DFT results

## barium ruthenium tantalum oxide Ba2RuTaO6 (P4/mmm)
HSE results
magnetization M: 0.10 μB per atom

## tantalum niobium phosphide TaNbP2 (Pc), (001) in-plane biaxial strain of -2%
GGA-PBEsol results
unit cell dimension a: 4.594 Å
lattice constant b: 4.594 Å
unit-cell parameter c: 6.192 Å
D_calc: 9.189 g/cm^3
avg. NN distance rNN: 2.493 Å
minimum first-shell distance around Ta: 2.492 Å

## lutetium indium gallium oxide LuInGa2O6 (P-3m1), (0001) in-plane biaxial strain of -1%
PBE+D3 results
energy difference ΔE with respect to the unstrained lattice: 2.001 meV/atom
mean in-plane normal stress in the tension-positive convention: -2.650 GPa

## tungsten niobium chromium nitride W2NbCrN4 (P3m1), (0001) in-plane biaxial strain of +1%
GGA-PBEsol results
N(E) within ~0.4 eV of EF: 0.490 states/eV per atom
energy difference ΔE with respect to the unstrained lattice: 4.505 meV/atom
mean in-plane normal stress in the tension-positive convention: 7.238 GPa

## Fe-Co-Pt compound FeCo6Pt (P4/mmm), (110) in-plane biaxial strain of -1.5%
PET-OMat-S (machine-learned potential) results
energy difference ΔE with respect to the unstrained lattice: 5.075 meV/atom
mean in-plane normal stress in the tension-positive convention: -4.518 GPa

## 1T-platinum diselenide (P-3m1), uniaxially strained by -2.4% along [1-100]
r²SCAN+D3(BJ)-ATM results
remark: doubtful: it relaxed to a cell whose proportions differ from the given one's by over 8%
atomic volume: 21.6 Å³ per atom
experimental value: unstrained PtSe2 (P-3m1): volume 20.18 Å³/atom (diffraction)

## Cs2NiAsI (Ima2)
LDA results
atomic volume: 34.8 Å³ per atom

## delafossite ScCuO2 (R-3m), +2.4% uniaxial strain along [0001], other dimensions held
PET-OMAD-S (machine-learned potential) results
energy difference ΔE with respect to the unstrained lattice: 8.191 meV/atom
longitudinal stress in uniaxial tension (+) or compression (−): 8.545 GPa